First-principles data

La₃RuGa in Fmmm, No. 69 by PET-MAD-S 1.6 (machine-learned potential) (remark: without LO-TO splitting) → ω_max(Γ) 186 cm-1
RbLiIrCl₆ in P312, No. 149 by MACE-MPA-0 (machine-learned potential) (remark: without LO-TO splitting) → ω_max(Γ) 321 cm-1
Nb₅Cd in Cmmm, No. 65 by GGA-PBEsol (remark: without LO-TO splitting) → ω_max(Γ) 230 cm-1
Ta₃Fe₂Au in P4/mmm, No. 123 by PET-OMat-S (machine-learned potential) (remark: without LO-TO splitting) → ω_max(Γ) 216 cm-1
Mn₂V₂O₇ in C2/c, No. 15 by PET-OMat-S (machine-learned potential) (remark: without LO-TO splitting) → ω_max(Γ) 923 cm-1
LiAgGeN₂ in P4̄m2, No. 115 by SevenNet-l3i5 (machine-learned potential) (remark: without LO-TO splitting) → ω_max(Γ) 697 cm-1
Cu₉Cd₂Ge in P4/mmm, No. 123 by MACE-MPA-0 (machine-learned potential) (remark: without LO-TO splitting) → ω_max(Γ) 202 cm-1
Cu₉In₄ in P4̄3m, No. 215, under an applied pressure of 7.5 GPa by r²SCAN (remark: without LO-TO splitting) → ω_max(Γ) 257 cm-1
V₅CuCo₄ in P4/mmm, No. 123 by PET-OMat-S (machine-learned potential) (remark: without LO-TO splitting) → ω_max(Γ) 286 cm-1
HfZr₂Mg₃ in I4/mmm, No. 139 by PET-OMAD-S (machine-learned potential) (remark: without LO-TO splitting) → ω_max(Γ) 277 cm-1
MgGeO3 in Pbca, -2.25% biaxial strain in the (001) plane, other dimensions held by r²SCAN (remark: without LO-TO splitting) → ω_max(Γ) 950 cm-1; vs measured: unstrained MgGeO3 (Pbca): highest zone-centre phonon = 903 cm⁻¹ (powder, micro-Raman spectroscopy)
BaMnAl₆ in P4/mmm, No. 123 by DFT-LDA (remark: without LO-TO splitting) → ω_max(Γ) 344 cm-1
CdGa₄Sb₄Se in Cm, No. 8 by SevenNet-0 (machine-learned potential) (remark: without LO-TO splitting) → ω_max(Γ) 191 cm-1
Cu₂CdHfSe₂Te₂ in Fmm2, No. 42 by PET-MAD-S 1.6 (machine-learned potential) (remark: without LO-TO splitting) → ω_max(Γ) 233 cm-1
InGa2Al2P5 in I-4m2, -3% biaxial strain in the (001) plane by GGA-PBEsol (remark: without LO-TO splitting) → ω_max(Γ) 470 cm-1
TiW₄Si₃C₈ in P3m1, No. 156 by PET-MAD-S 1.6 (machine-learned potential) (remark: without LO-TO splitting) → ω_max(Γ) 765 cm-1